Simulation summary

Formula; Space group; System; Method; Result; experiment
In4Al3P6As; Cm; -; PET-MAD-S 1.6 (machine-learned potential); lowest optical phonon at the zone centre (negative if imaginary) 58.04 cm⁻¹; -
Mg6Se4TeS; Cm; -; LDA; calculated smallest direct gap 1.577 eV; -
PbThK2SeS3; Pm; -; r2SCAN; volume 29.5 Å³/atom; -
ZnTi3C; Pm-3m; -; SG4; volume 14.0 Å³/atom; -
Sr4PtAu; P4/mmm; -; HSE06; formation energy -0.57 eV/atom; -
cotunnite-type ZrO2; Pnma; -; HSE06; calculated band gap 4.46 eV; ZrO2 (P21/c): band gap 5.3 eV
CsHI2; I4/mcm; -; MACE-MPA-0 (machine-learned potential); volume 44.2 Å³/atom; -
Na2ZrF6; P-62m; -; HSE06; calculated band gap 9.02 eV; -
Mo2Ta; Fd-3m; -; HSE06; volume 16.8 Å³/atom; -
CuRuW2; Cmmm; -; r2SCAN; "density 15.52 g/cm³; mean distance to the nearest neighbour 2.688 Å; lattice constant a 5.376 Å; lattice constant b 7.732 Å; lattice constant c 2.741 Å; mean distance from the Cu site to its 12 nearest neighbours 2.721 Å"; -
WS3; Imma; -; HSE06; "density of states within about 0.4 eV of the Fermi level 0.414 states/eV per atom; highest zone-centre vibration of the computed cell 505.6 cm⁻¹"; -
Zr2Ta; P6/mmm; -; LDA; elastic Debye temperature 226.9 K; -
gamma′-gallium selenide; -; at 3 GPa; HSE06+D3; calculated smallest direct gap 1.764 eV; GaSe (phase not stated) at ambient pressure: smallest direct gap 2.02 eV (single crystal, 298 K)
CdCuCsS2; Cmme; -; LDA; volume 24.2 Å³/atom; -
TiMoSi; P-62m; -; PET-OMat-S (machine-learned potential); lowest optical phonon at the zone centre (negative if imaginary) 96.14 cm⁻¹; -
PdCoSi; F-43m; at the lattice parameters of IrPdSi; HSE06; net magnetic moment 0.50 μB/atom; -